Computed values

compound & symmetry & method & E$_{f}$ [eV/atom] & lab value \\
\hline
rhombohedral Ti$_{2}$NbCo$_{9}$ intermetallic & R-3m, #166 & DFT-r2SCAN & -0.07 & - \\
tetragonal NiPt$_{6}$Zn intermetallic & P4/mmm, #123 & DFT-r2SCAN & -0.23 & - \\
tetragonal Zr$_{5}$RhCu$_{4}$ intermetallic & P4/mmm, #123 & DFT-r2SCAN & -0.25 & - \\
tetragonal Cs$_{2}$PdCl$_{2}$F$_{4}$ & I4/mmm, #139 & DFT-r2SCAN & -2.04 & - \\
triclinic mercury gallium iodide (Hg$_{2}$Ga$_{2}$I$_{7}$) & P1, #1 & r2SCAN+rVV10 & -0.37 & - \\
BaYMg17 & R3m & DFT-r2SCAN & -0.04 & - \\
cubic TiRuRhIn intermetallic & F-43m, #216 & DFT-r2SCAN & -0.67 & - \\
orthorhombic yttrium palladium silicide (YPdSi) & Pmmn, #59 & DFT-r2SCAN & -1.05 & - \\
RuCu3Zn4 & P4/mmm & DFT-r2SCAN & -0.09 & - \\
trigonal strontium rhodium carbide (Sr$_{2}$RhC$_{2}$) & P-3m1, #164 & DFT-r2SCAN & -0.29 & - \\
Tl4PbCl6 & R-3c & r2SCAN+rVV10 & -1.25 & - \\
tetragonal ZrTaCo$_{2}$Ir$_{2}$Zn$_{2}$ & P-4m2, #115 & DFT-r2SCAN & -0.48 & - \\
tetragonal VFe$_{6}$Co intermetallic & P4/mmm, #123 & DFT-r2SCAN & -0.11 & - \\
monoclinic platinum tin antimonide (Pt$_{2}$SnSb$_{3}$) & Pm, #6 & DFT-r2SCAN & -0.52 & - \\
monoclinic hafnium nickel antimonide (Hf$_{2}$NiSb) & P2$_{1}$/m, #11 & DFT-r2SCAN & -0.56 & - \\
triclinic NiP$_{2}$O$_{7}$ & P-1, #2 & r2SCAN+U & -1.77 & - \\
V4Cr2Zn3C3 & C2/c & DFT-r2SCAN & -0.28 & - \\
orthorhombic strontium palladium silicide (SrPd$_{6}$Si$_{6}$) & Ibam, #72 & DFT-r2SCAN & -0.63 & - \\
trigonal As$_{2}$Se$_{3}$ & P-31c, #163 & r2SCAN+rVV10 & -0.02 & As2Se3 (P21/c): formation enthalpy = -85.9 kJ/mol (at 298 K, by fluorine combustion calorimetry) \\
orthorhombic HfTi$_{3}$Ga$_{2}$ intermetallic & Pmc2$_{1}$, #26 & DFT-r2SCAN & -0.41 & - \\
orthorhombic sodium neodymium gallium selenide (NaNdGa$_{4}$Se$_{8}$) & Fddd, #70 & r2SCAN+rVV10 & -1.07 & - \\
C22H18CuEr2N2O18 & P-1, triclinic & r2SCAN+rVV10 & -0.87 & - \\
orthorhombic Ti$_{3}$Nb$_{2}$Ir intermetallic & Cmmm, #65 & DFT-r2SCAN & -0.36 & - \\
trigonal TbErCF$_{2}$ & P3m1, #156 & DFT-r2SCAN & -2.74 & - \\